Q: What does PBEsol give for gamma-Mg2SiO4 (pressurized to 2.5 GPa) (remark: without LO-TO splitting)?
A: The top optical phonon is 822 cm-1.
Experimentally, Mg2SiO4 (spinel, Fd-3m) at ambient pressure has a highest zone-centre phonon of 837 cm⁻¹ (powder, micro-Raman).